Computed values

TiNiCu (I4mm) was studied in r²SCAN+rVV10, where its density of states within about 0.2 eV of the Fermi level equals 0.419 states/eV per atom and its mean Fermi velocity equals 3.891 10⁵ m/s.
Within HSE12s+SOC, SnMoW2C4 (#156) is found to have a volume of 12.9 Å³/atom.
Within HSE06, ordered Ga0.4Al0.6P0.8As0.2 (#44) (-2.4% biaxial strain in the (010) plane) is found to have a theoretical smallest direct gap of 1.931 eV.
Within GGA-PBEsol, WTi2Ta3 (#65) is found to have an elastic Debye temperature of 288.5 K.
Within MACE-MPA-0 (machine-learned potential), CdLiNaO2 (#156) (-3% biaxial strain in the (11-20) plane) is found to have an energy relative to the unstrained cell of 9.024 meV/atom and a mean in-plane stress, positive in tension of -3.879 GPa.
Within BEEF-vdW, B19 CdAu (#51) (remark: doubtful: it relaxed to a cell whose proportions differ from the given one's by over 8%) is found to have a density of states within about 0.4 eV of the Fermi level of 0.280 states/eV per atom and a highest zone-centre vibration of the computed cell of 134.5 cm⁻¹.
Within GGA-PBEsol, ordered KBa0.5Sr0.5I3 (#146) (remark: without LO-TO splitting) is found to have a top optical phonon of 119 cm-1.
Within r²SCAN-L, wurtzite BAs (P63mc) is found to have a volume of 13.8 Å³/atom. Measurements on BAs (F-43m) find a volume of 13.63 Å³/atom (diffraction).
ordered HgSe0.8Te0.2 (#160) was studied in GGA-PBEsol, where its energy of formation equals -0.19 eV/atom.
GaZn2Ag (#160) (+2.25% shear strain between [1-100] and [11-20]) was studied in optB86b-vdW, where its density of states within about 0.2 eV of the Fermi level equals 0.280 states/eV per atom and its mean Fermi velocity equals 9.900 10⁵ m/s.
Ag3CuTi2 (#187) was studied in PET-OMAD-S (machine-learned potential), where its transverse speed of sound in a polycrystal equals 2.238 km/s and its elastic Debye temperature equals 300.1 K.
Within MS-PBEl, ordered Cd0.5Mg0.5S0.5Se0.5 (#160) (-0.75% biaxial strain in the (0001) plane) is found to have a volume of 26.1 Å³/atom.
Pd3Ge (#140) was studied in r²SCAN+SOC, where its density of states within about 0.4 eV of the Fermi level equals 0.309 states/eV per atom.
ordered Ga0.4Al0.6P0.6Sb0.4 (#160) was studied in r²SCAN, where its energy of formation equals -0.42 eV/atom.
PInO3 (#36) was studied in r²SCAN+D3(BJ)-ATM, where its highest zone-centre vibration of the computed cell equals 1065 cm⁻¹.
LiF2H (#194) was studied in r²SCAN (remark: without LO-TO splitting), where its top optical phonon equals 2314 cm-1.